Computed values

ScAl2GaN4 (Cmmm)
functional: LAK
calculated E_gap: 2.9 eV

sodium magnesium aluminum selenide (NaMg2AlSe4) (No. 121)
functional: HSE06
calculated E_gap: 3.5 eV

CdAg2GeSe3Te (No. 8), +1% uniaxial strain along [100]
functional: PBEsol+D3
calculated E_gap: 0.0 eV

Sc5GaN6 (C2/m), +2% biaxial strain in the (001) plane
functional: evGW0@PBEsol
calculated E_gap: 1.6 eV

calcium titanium tin oxide (Ca2TiSnO6) (No. 225)
functional: HSEsol
calculated E_gap: 4.8 eV

intermetallic Hf5Zn3 (No. 123), -3% biaxial strain in the (001) plane
functional: HSE06
calculated E_gap: 0.0 eV

RbNa2Ag3P2 (R-3m)
functional: DD-r2SCANH
calculated E_gap: 1.2 eV

ordered Sc2MnFeSi1.5Ge0.5 (No. 6)
functional: HSE06
calculated E_gap: 0.0 eV

Sn2Cd3Se2Te3 (No. 12), on the lattice of Pb3Sn2Se2Te3
functional: HISS
remark: doubtful
calculated E_gap: 0.5 eV

cesium rubidium platinum hydride (CsRbPtH4) (No. 119)
functional: r2SCAN0
calculated E_gap: 4.4 eV

C4H2N10O7 (No. 7)
functional: SOGGA11
calculated E_gap: 2.2 eV

SnZrSe2S2 (No. 81), +0.8% biaxial strain in the (110) plane
functional: HSE06@PBE
calculated E_gap: 2.1 eV

HfSeTe (No. 156)
functional: HSE06
calculated E_gap: 0.3 eV

titanium tungsten indium carbide (TiWInC) (No. 186)
functional: HSE03
calculated E_gap: 0.0 eV

CoSn (Pm-3m), on the lattice of CoAl
functional: HSE06
calculated E_gap: 0.0 eV
experimental value: unstrained CoSn (P6/mmm): band gap = 0 eV (metallic, no gap)

layered perovskite Ta2SrK2O7, -3% uniaxial strain along [110], other dimensions held
functional: DD-RSH-CAM
calculated E_gap: 5.2 eV
experimental value: unstrained Ta2SrK2O7 (I4/mmm): band gap = 3.8 eV (powder, diffuse reflectance)